First-principles data

germanium dioxide (100) (P42/mnm)/silicon (100) (Fd-3m) heterointerface / r2SCAN+rVV10 with HSE06 band edges / valence offset (film less substrate) -3.23 eV / conduction offset (film less substrate) -0.600 eV
bilayer with CdPSe3 on top of tin disulfide / HSE06 with r2SCAN's spin-orbit shift / calculated lower sheet's gap 2.46 eV / calculated upper sheet's gap 2.37 eV
Li3 Tl1 (Fm-3m) / DFT-r2SCAN / volume 18 Å³ per atom [observed: volume = 18.55 Å³/atom (diffraction)]
O1 Sc2 (I41/amd) / DFT-r2SCAN / volume 16 Å³ per atom
hafnium tritelluride (001) (P21/m) deposited on CaPdF6 (01-12) (R-3) / r2SCAN+rVV10 with HSE06 band edges (remark: this method failed a lab check: a barrier's change between two metals on one substrate) / electron barrier 0.671 eV / hole barrier 3.76 eV
Y2N (R-3m) / DFT-r2SCAN / density 5.02 g/cm³ / energy above competing phases 78 meV/atom / cohesive energy 5.57 eV/atom / states at Fermi level 0.34 per eV per atom
TiGa3 (101) (I4/mmm)/gold (111) (Fm-3m) junction / r2SCAN+rVV10 / work of separation 2.73 J/m² / shortest distance across 2.48 Å / contact potential -0.804 eV
Al1 Si1 W1 (P3212) / DFT-r2SCAN / formation energy -0.3 eV per atom
copper (111) (Fm-3m)/yttrium antimonide (100) (Fm-3m) junction / r2SCAN+rVV10 / work of separation 1.88 J/m² / shortest distance across 2.61 Å / contact potential 0.865 eV
monolayer antimonene on Al(100) / r2SCAN+rVV10 with HSE06 band edges (remark: this method failed a lab check: a barrier's change between two contacts, against spectra) / electron barrier 0.804 eV / hole barrier 0.665 eV
tungsten ditelluride (001) (Pmn21) deposited on iron diphosphide (010) (Pnnm) / r2SCAN+rVV10 with HSE06 band edges (remark: this method failed a lab check: a barrier's change between two metals on one substrate) / electron barrier 0.364 eV / hole barrier 1.25 eV
Ta2Ni (110) (I4/mcm)/arsenic triselenide (010) (P21/c) junction / r2SCAN+rVV10 / shortest distance across 2.45 Å / interface dipole -0.733 eV
HfSSe on MoSeTe / HSE06 with r2SCAN's spin-orbit shift (remark: unreliable, as it has next to no gap) / calculated lower sheet's gap 1.59 eV / calculated upper sheet's gap 1.41 eV
gallium arsenide (100) (F-43m)/lead titanate (100) (P4mm) heterointerface / r2SCAN+rVV10 with HSE06 band edges / valence offset (film less substrate) 1.82 eV / conduction offset (film less substrate) 0.268 eV
junction between β-Al1.5In0.25Ga0.25O3 and β-(AlxGa1−x)2O3 (x = 0.25), strained to β-Al0.5Ga1.5O3 (010) / a dielectric-dependent hybrid+SOC / electron barrier from the first layer into the second -0.479 eV / calculated first layer's gap 6.30 eV / calculated second layer's gap 5.58 eV
Pm-3m Sc3InN(110) on Pbam Bi2Al4O9(010) / r2SCAN+rVV10 / shortest distance across 1.91 Å / interface dipole 0.0963 eV